With r²SCAN, we obtain for Sc6Ta2C7 (space group C2/m, no. 12) a calculated E_gap of 0.00 eV.

Calculations on NaBe7Ge7PN16 (space group P1, no. 1) with r2SCANh yield a calculated E_gap of 4.82 eV.

With HSE, we obtain for CuAu-ordered CuAlSe2 a calculated E_gap of 1.95 eV. In experiments on CuAlSe2 (chalcopyrite, I-42d), the band gap is 2.67 eV (298 K).

With r²SCAN, we obtain for MnCo8 (space group I4/mmm, no. 139) a calculated E_gap of 0.00 eV.

With HSE, we obtain for TiO2 (space group Pmmm, no. 47) a calculated E_gap of 2.46 eV. In the lab, TiO2 (phase not stated) shows a band gap of 3.0 eV (298 K).

With DD-r2SCANH with spin-orbit coupling, we obtain for Zn2TiSnN4 (space group Pmn21, no. 31) a calculated E_gap of 3.38 eV.

With r2SCAN+rVV10, we obtain for Li2Mg5Ti3O5N3F2 (space group P4/mmm, no. 123) a calculated E_gap of 0.00 eV.

Calculations on SrBe4O5 (space group Cmm2) with HSE yield a calculated E_gap of 4.99 eV.

Calculations on InGa3Te4 (space group P21/c, no. 14) with r2SCAN+rVV10 yield a calculated E_gap of 0.52 eV.

Calculations on ThRu (space group Pm-3m, no. 221) with r²SCAN yield a calculated E_gap of 0.00 eV.

Calculations on Li2ZnSiSe4 (space group I-42m) with HSE yield a calculated E_gap of 2.87 eV.

With G0W0 with spin-orbit coupling, we obtain for Sr4MgSiTe2Se (space group P63/mmc) a calculated E_gap of 1.42 eV.

With HSE, we obtain for B2SO6 (space group C2) a calculated E_gap of 8.53 eV.

Calculations on CsCl-type RuSi with GGA-PBEsol yield a calculated E_gap of 0.00 eV. As measured, RuSi (P213) has a band gap of 0.26 eV (electrical transport).

With HSE06+D3, we obtain for Rb2LiGaAs2 (space group Ibam) a calculated E_gap of 1.88 eV.

Calculations on Sr3Ge7Si5O27 (space group P1, no. 1) with HSE yield a calculated E_gap of 5.67 eV.

With r2SCAN+rVV10, we obtain for FeGeSi30 (space group P1, no. 1) a calculated E_gap of 0.72 eV.

Calculations on Tl2Ti4O9 (space group P-1, no. 2) with HSE yield a calculated E_gap of 3.72 eV.

With HSE, we obtain for Sr2BiRhO5 (space group Pnma, no. 62) a calculated E_gap of 0.79 eV.

Calculations on K2LaSb4O12Cl (space group R-3, no. 148) with HSE yield a calculated E_gap of 3.70 eV.

Calculations on CaB2C4 (space group Amm2) with HSE yield a calculated E_gap of 0.33 eV.

Calculations on LaNbO4 (space group I41/a, no. 88) with r²SCAN yield a calculated E_gap of 4.68 eV. Measurements on LaNbO4 (monoclinic fergusonite, C2/c) find a band gap of 4.35 eV (powder, UV-vis diffuse reflectance).

Calculations on Sr3NiCu2 (space group P-3m1, no. 164) with r²SCAN yield a calculated E_gap of 0.00 eV.

With HSE, we obtain for NaTlIn2Se4 (space group R-3m) a calculated E_gap of 1.08 eV.